| Compound | Space group | System | Functional | Remark | Result | measured |
|---|---|---|---|---|---|---|
| YFBr₂ | - | Te dopant on a Br site (Te_{Br}) in a sheet, 1 in 18 | HSEsol | - | calculated width of the largest electronic gap close to E_F 1.935 eV; calculated energy separation between the highest filled and lowest empty states 1.935 eV; M_tot per cell 1 μ_B; highest spin moment of any atom 0.600 μ_B | - |
| Ga₅P₄Sb | R3m | - | HSE06 | - | calculated width of the largest electronic gap close to E_F 0.650 eV; calculated energy separation between the highest filled and lowest empty states 0.650 eV | - |
| CN | Pnnm | Be dopant on a N site (Be_{N}), 12.5% Be | HSE06 | - | calculated width of the largest electronic gap close to E_F 3.129 eV; calculated energy separation between the highest filled and lowest empty states 0.000 eV | - |
| Hf2Zr3Se10 | P-1 | As substituting for Se (site 3 of 5), 1 in 20 | HSE06+D3(BJ) | - | calculated width of the largest electronic gap close to E_F 0.744 eV; calculated energy separation between the highest filled and lowest empty states 0.000 eV | - |
| CdCoC₂O₆ | R-3 | S dopant on an O site (S_{O}), 1 in 24 | HSE06 | - | calculated width of the largest electronic gap close to E_F 4.061 eV; calculated energy separation between the highest filled and lowest empty states 4.061 eV; M_tot per cell 12 μ_B; highest spin moment of any atom 2.733 μ_B | - |
| zirconium(IV) silicate | I4₁/amd | Pt dopant on a Zr site (Pt_{Zr}), 1 in 6 | HSE06 | - | calculated width of the largest electronic gap close to E_F 2.390 eV; calculated energy separation between the highest filled and lowest empty states 2.269 eV | undoped ZrSiO4 (body-centred tetragonal, I41/amd): band gap = 6.5 eV (approximate) |
| NaAuO2 | P21/m | K substituting for Na, 1 in 8 | PBE0@PBE | - | calculated width of the largest electronic gap close to E_F 3.637 eV; calculated energy separation between the highest filled and lowest empty states 3.637 eV | - |
| Ti4Pt3NiGe4 | R3m | neutral Ti vacancy (site 3 of 4), 36-atom cell | HSE06 | - | calculated width of the largest electronic gap close to E_F 0.296 eV; calculated energy separation between the highest filled and lowest empty states 0.278 eV | - |
| delafossite ScCuO₂ | R-3m | Nb dopant on a Sc site (Nb_{Sc}), 1 in 7 | MGGAC | - | calculated width of the largest electronic gap close to E_F 1.224 eV; calculated energy separation between the highest filled and lowest empty states 0.000 eV | undoped ScCuO2 (3-layer polytype, R-3m): optical gap = 3.88 eV (powder, UV-vis absorption spectra) |
| GaBNP | Pmc2₁ | - | HSE06 | - | calculated width of the largest electronic gap close to E_F 1.353 eV; calculated energy separation between the highest filled and lowest empty states 1.353 eV | - |
| AgNCO | P21/m | neutral C-on-N antisite, 32-atom cell | DD-r2SCANH | doubtful | calculated width of the largest electronic gap close to E_F 2.428 eV | - |
| Ba2InGaO5 | Ima2 | Zn substituting for Ga, 1 in 4 | DD-RSH-CAM | doubtful: the cells may be in different spin or electronic states, so their differences needn't come from the stated change | calculated width of the largest electronic gap close to E_F 3.692 eV; calculated energy separation between the highest filled and lowest empty states 0.000 eV; M_tot per cell 0.500 μ_B; highest spin moment of any atom 0.204 μ_B | - |
| Ba2AgCuTe2F2 | P-4m2 | neutral Ag vacancy, 32-atom cell | HSE06 | - | calculated width of the largest electronic gap close to E_F 2.332 eV; calculated energy separation between the highest filled and lowest empty states 0.000 eV | - |
| Cd₆S₂Se₃Te | P3m1 | neutral Se self-interstitial (Seᵢ), 48-atom cell | HISS | - | calculated width of the largest electronic gap close to E_F 1.032 eV; calculated energy separation between the highest filled and lowest empty states 1.032 eV | - |
| CdRh₂O₄ | I4₁/amd | - | r2SCAN | - | calculated width of the largest electronic gap close to E_F 1.226 eV; calculated energy separation between the highest filled and lowest empty states 1.226 eV | - |
| Pb4Sn2SeTe5 | P3m1 | - | HISS+SOC | doubtful: the k-points may have missed a band edge, or a crossing of bands | calculated width of the largest electronic gap close to E_F 0.708 eV; calculated energy separation between the highest filled and lowest empty states 0.708 eV | - |
| Cr3Mn3O8 | C2/m | neutral Mn vacancy (4-fold site), 28-atom cell | HSE06 | not the ground state | calculated width of the largest electronic gap close to E_F 1.772 eV; calculated energy separation between the highest filled and lowest empty states 1.772 eV; M_tot per cell 39 μ_B; highest spin moment of any atom 4.282 μ_B | - |
| Bi2InFeO6 | R3 | neutral O vacancy (4-fold site), 30-atom cell | WC | - | calculated width of the largest electronic gap close to E_F 0.271 eV; calculated energy separation between the highest filled and lowest empty states 0.271 eV | - |
| AcCuTeO₆ | P312 | neutral Ac self-interstitial (Acᵢ), 27-atom cell | HISS | - | calculated width of the largest electronic gap close to E_F 4.791 eV; calculated energy separation between the highest filled and lowest empty states 4.791 eV; M_tot per cell 3 μ_B; highest spin moment of any atom 0.784 μ_B | - |
| YAgPd₆O₈ | Pm-3 | - | PBE0 | - | calculated width of the largest electronic gap close to E_F 1.254 eV; calculated energy separation between the highest filled and lowest empty states 1.254 eV | - |
| caesium chromium triiodide | Pbcn | Te dopant on an I site (Te_{I}) (site 1 of 2), 1 in 24 | HSE06 | doubtful | calculated width of the largest electronic gap close to E_F 0.542 eV | - |
| Be₅Zn₅S₈Te₂ | Cm | - | RS-DDH | - | calculated width of the largest electronic gap close to E_F 2.125 eV; calculated energy separation between the highest filled and lowest empty states 2.125 eV | - |
| double perovskite Ca₂MnWO₆ | - | - | r2SCAN0 | not the ground state | calculated width of the largest electronic gap close to E_F 3.492 eV; calculated energy separation between the highest filled and lowest empty states 3.492 eV; highest spin moment of any atom 4.415 μ_B | ordered moment = 4.91 μB (for Mn, 1.9 K, neutron powder diffraction) |
| delafossite LaCuO2 | R-3m | Eu substituting for La, 25% Eu | HISS | doubtful | calculated width of the largest electronic gap close to E_F 3.571 eV | - |
| Ag₂InBSe₄ | I-4 | Tl dopant on an In site (Tl_{In}), 1 in 4 | r2SCAN+D3(BJ)-ATM | - | calculated width of the largest electronic gap close to E_F 0.735 eV; calculated energy separation between the highest filled and lowest empty states 0.735 eV | - |
| In₂Al₃BAs₆ | Cm | neutral vacant Al site (Va_{Al}) (site 1 of 3), 36-atom cell | r2SCAN | - | calculated width of the largest electronic gap close to E_F 0.570 eV; calculated energy separation between the highest filled and lowest empty states 0.000 eV | - |
| Mg2Cd2STe3 | C2 | Se substituting for Te (site 2 of 2), 1 in 12 | GW (G₀W₀@r2SCAN) | - | calculated width of the largest electronic gap close to E_F 2.410 eV; calculated energy separation between the highest filled and lowest empty states 2.410 eV | - |
| MgCd₃Se₂Te₂ | Cmm2 | Cl dopant on a Te site (Cl_{Te}), 1 in 8 | PBEsol | - | calculated width of the largest electronic gap close to E_F 0.684 eV; calculated energy separation between the highest filled and lowest empty states 0.000 eV | - |
| YScO₄ | Cm | Lu dopant on an Y site (Lu_{Y}), 1 in 4 | r2SCAN | - | calculated width of the largest electronic gap close to E_F 4.122 eV; calculated energy separation between the highest filled and lowest empty states 4.122 eV | - |
| BaAgSF | P4/nmm | Se dopant on a S site (Se_{S}), 1 in 8 | TASK | - | calculated width of the largest electronic gap close to E_F 2.596 eV; calculated energy separation between the highest filled and lowest empty states 2.596 eV | - |
| CdI2-type silicon(IV) sulfide | - | Pb dopant on a Si site (Pb_{Si}), 1 in 9 | DD-RSH-CAM | - | calculated width of the largest electronic gap close to E_F 1.848 eV; calculated energy separation between the highest filled and lowest empty states 1.848 eV | - |
| Y₃Sc₄AlN₈ | P2 | neutral Al antisite on the Sc site (Al_{Sc}) (site 4 of 4), 32-atom cell | r2SCAN | - | calculated width of the largest electronic gap close to E_F 0.752 eV; calculated energy separation between the highest filled and lowest empty states 0.752 eV | - |